Calculated properties

crystal; space group; case; experimental value; theory; remark; result
CaYGa3; Cmcm; -; -; r²SCAN; -; "calcium 3d density of states at the Fermi energy per eV per calcium atom 0.42; yttrium 4d density of states at the Fermi energy per eV per yttrium atom 0.96; gallium 4s density of states at the Fermi energy per eV per gallium atom 0.015; gallium 4p density of states at the Fermi energy per eV per gallium atom 0.44"
double perovskite strontium copper tungstate; -; -; ordered moment = 0.57 μB (for Cu, 3 K, high-flux neutron powder diffraction); HSE06; -; size of the largest magnetic moment inside any copper atomic sphere 0.77 Bohr magnetons
monoclinic Pu2BrCl5; No. 6; -; -; HSE06; -; calculated VBM–CBM gap 3.30 eV
tetragonal Pt4Ni3Sb; No. 139; -; -; r²SCAN; -; "Im ε_inter at ħω = 0.5 eV 84; Im ε_inter at ħω = 0.75 eV 56; Im ε_inter at ħω = 1 eV 45; Im ε_inter at ħω = 1.25 eV 35; Im ε_inter at ħω = 1.5 eV 33; Im ε_inter at ħω = 2 eV 26"
monoclinic Ir4Y5Si14; No. 14; -; -; r²SCAN; -; calculated VBM–CBM gap 0.00 eV
monoclinic AuAg2F3; No. 12; -; -; r²SCAN; -; DOS at EF with SOC 0.29 per eV per atom
Ba6Ru2ON6; R-3; -; -; r²SCAN; -; "modulus of elasticity in shear 28.6 GPa; elastic modulus (E) 73.7 GPa; lateral contraction ratio ν 0.29; ρ 5.79 g/cm^3; incompressibility K 56.8 GPa; elastic anisotropy (universal index) 0.47"
Hg2NbBr5; I4mm; -; -; r2SCAN+rVV10; -; ΔHf -0.68 eV atom⁻¹
tetragonal RuSnSbO6; No. 102; 99Ru Mössbauer spectrum; -; r²SCAN; -; "ruthenium isomer shift referenced to metallic ruthenium -0.58 mm/s; eQV_zz(Ru) -1.27 mm/s; electric field gradient (EFG) Vzz at ruthenium nuclei -16.5 ×10²¹ V/m²; EFG asymmetry parameter η at the Ru site 0.41"
tetragonal AuTaHf; No. 129; -; -; r²SCAN; -; bulk modulus B0 167 GPa
monoclinic Cr2Er2C3; No. 12; -; -; r²SCAN; 4f moments left out; "slope of ln(magnetic moment) vs. ln(volume) 4.70; incompressibility K 162 GPa"
orthorhombic InNi2Ca2; No. 65; -; -; r²SCAN; -; "absolute value of eQV_zz/h at the nickel nucleus 3.77 MHz; maximum nickel nuclear quadrupole resonance (NQR) frequency 1.92 MHz; electric field gradient (EFG) Vzz at indium nuclei -14.9 ×10²¹ V/m²; EFG asymmetry parameter η at the In site 0.19; absolute value of eQV_zz/h at the indium nucleus 278 MHz; maximum indium nuclear quadrupole resonance (NQR) frequency 46.2 MHz"
orthorhombic Cu5Pd6Mn; No. 65; -; -; r²SCAN; -; "minimum Pd–Cu interatomic distance 2.57 angstrom; minimum Mn–Pd interatomic distance 2.61 angstrom"
ZrVGe; P4/nmm; -; -; r²SCAN; -; DOS at EF 0.43 per eV per atom
tetragonal RuMn2Nb3; No. 123; -; -; r²SCAN; -; "Re(ε) at 633 nm 18; imaginary part of the dielectric function at 633 nm 41"
Pd3Pt4In; C2/m; -; -; r²SCAN; -; "average QTAIM atomic volume of Pd 14.5 Å³; average QTAIM atomic volume of Pt 17.1 Å³; average QTAIM atomic volume of In 13.0 Å³"